Computed values

Calculations on Sn3GeS4 (space group R3) with HSEsol yield a calculated min. direct gap of 1.73 eV, a calculated band gap with SOC of 1.64 eV, a theoretical density of 5.05 g/cm^3 and an E_hull (compound itself excluded from the hull) of 25 meV per atom. Experimentally, Ge0.25Sn0.75S (Pnma) has a smallest direct gap of 1.31 eV (nanostructure, diffuse reflectance) and a band gap of 1.27 eV (nanostructure, diffuse reflectance).
Calculations on lithium metavanadate (LiVO3) (space group P21) with HSE yield a calculated min. direct gap of 3.42 eV. Experiment gives LiVO3 (C2/c) a band gap of 3.1 eV (powder, 295 K, diffuse reflectance).